Benchmark for C21H21ClO3Sn (R3)

### Volume
| source | value | notes |
|---|---|---|
| r2SCAN+rVV10 | 10.05 Å³/atom | calculated |
| expt. | 10.69 Å³/atom | 293 K, diffraction |